* tungsten molybdenum silicide W$_{3}$MoSi$_{8}$ [Cmmm, no. 65]: PW91 (remark: doubtful: it includes the strain energy of another functional's geometry) formation energy -0.33 eV per atom
* Hf4ZrSe10 [C2/m], sheet, 1 layer: LDA direction-averaged hole mass m$_{h}$ (harmonic mean) 0.171 m₀
* Mo$_{2}$S$_{3}$Se [Cm, no. 8]: HSE06@PBE computed energy band gap 1.31 eV; vs observed: Mo2S3Se (alloy, P63/mmc): optical gap = 1.79 eV (1 layer, photoluminescence)
* PtSeTe [P3m1, no. 156]: MACE-MPA-0 (machine-learned potential) formation energy -0.40 eV per atom
* In$_{2}$NSb [R3m, no. 160]: PBEsol N(E) within ~0.2 eV of E$_{F}$ 0.356 states/eV per atom, ⟨v$_{F}$⟩ 5.178 10⁵ m/s
* ruthenium palladium silicide RuPdSi$_{4}$ [R$\bar{3}$m, no. 166], Ge substituting for Si (10-fold site), 1 out of 16: PBEsol (remark: doubtful: it includes the strain energy of another functional's geometry) substitution energy E$_{sub}$ 0.46 eV
* Ti3Sb [Pm-3n], Cd substituting for Sb, 25% Cd: optB86b-vdW (remark: doubtful: the average over energy may be far from the value at the Fermi level itself, and can even change the other way) N(E) within ~0.4 eV of E$_{F}$ 1.414 states/eV per atom
* intermetallic PdNi$_{4}$ [R$\bar{3}$m, no. 166]: MACE-MPA-0 (machine-learned potential) K$_{0}$ 203 GPa
* calcium nickel oxide CaNi$_{2}$O$_{4}$ [I4$_{1}$/a, no. 88]: mBJ largest single-site spin moment (m$_{max}$) 1.107 Bohr magnetons
* CsCl-type caesium hydride [Pm$\bar{3}$m, no. 221], (110) slab, film thickness 21.8 Å: HSE06 computed energy band gap 2.69 eV; vs observed: CsH (Fm-3m): band gap = 4.4 eV (at zero pressure)
* hafnium zirconium indium nitride Hf$_{6}$ZrInN$_{8}$ [I4/mmm, no. 139], neutral Hf vacancy defect, periodic cell with 32 atoms: PBEsol N(E) within ~0.4 eV of E$_{F}$ 0.245 states/eV per atom
* iron nickel boride FeNiB [Ima2, no. 46], (010) slab, film thickness 10.0 Å: PBEsol vacuum work function 4.03 eV